First-principles data

Sn2NbZrO6 (P4/mmm) by SevenNet-0 (machine-learned potential) (remark: without LO-TO splitting) → highest Γ-point phonon frequency 634 1/cm
MgTeO4 (No. 63) by PBEsol (remark: without LO-TO splitting) → highest Γ-point phonon frequency 833 1/cm
rhombohedral KNbO3 (R3m), at 6 GPa by PBEsol (remark: without LO-TO splitting) → highest Γ-point phonon frequency 570 1/cm [measured: KNbO3 (R3m) at ambient pressure: highest zone-centre phonon = 600 cm⁻¹ (A1(TO) frequency)]
SnSiO4 (Cmmm), -1% biaxial strain in the (001) plane by rigid-ion Morse (force field) (remark: without LO-TO splitting) → highest Γ-point phonon frequency 961 1/cm
PbSi2C3 (No. 156), at 3 GPa by PBEsol (remark: without LO-TO splitting) → highest Γ-point phonon frequency 886 1/cm
ScGaN2 (No. 166) by PET-MAD-S 1.6+D3(BJ) (machine-learned potential) (remark: without LO-TO splitting) → highest Γ-point phonon frequency 682 1/cm
MoSTe (No. 160), -1.2% biaxial strain in the (0001) plane by vdW-DF-cx (remark: without LO-TO splitting) → highest Γ-point phonon frequency 414 1/cm
L12-ordered AgAu3 by r2SCAN (remark: without LO-TO splitting) → highest Γ-point phonon frequency 150 1/cm
Fe3Al3S4O4 (No. 160) by PET-OMat-S (machine-learned potential) (remark: without LO-TO splitting) → highest Γ-point phonon frequency 721 1/cm
chalcopyrite MgSiAs2 (I-42d) by SevenNet-l3i5 (machine-learned potential) (remark: without LO-TO splitting) → highest Γ-point phonon frequency 355 1/cm
dhcp Cu, +0.5% uniaxial strain along [11-20] by PET-OMat-S (machine-learned potential) (remark: without LO-TO splitting) → highest Γ-point phonon frequency 246 1/cm
In2SeS (No. 187) by rev-vdW-DF2 (remark: without LO-TO splitting) → highest Γ-point phonon frequency 268 1/cm
Sn2SSe (No. 123), +0.8% uniaxial strain along [100] by SevenNet-0 (machine-learned potential) (remark: without LO-TO splitting) → highest Γ-point phonon frequency 69 1/cm
trigonal Te, +3% uniaxial strain along [1-100] by SevenNet-l3i5+D3(BJ) (machine-learned potential) (remark: without LO-TO splitting) → highest Γ-point phonon frequency 103 1/cm [measured: unstrained Te (P3121): highest zone-centre phonon = 141.2 cm⁻¹ (powder, Raman)]
B1 MgS by PBEsol (remark: without LO-TO splitting) → highest Γ-point phonon frequency 257 1/cm [measured: highest zone-centre phonon = 240 cm⁻¹ (infrared spectroscopy)]
Nb2WRuO8 (No. 35) by PET-OMat-S (machine-learned potential) (remark: without LO-TO splitting) → highest Γ-point phonon frequency 704 1/cm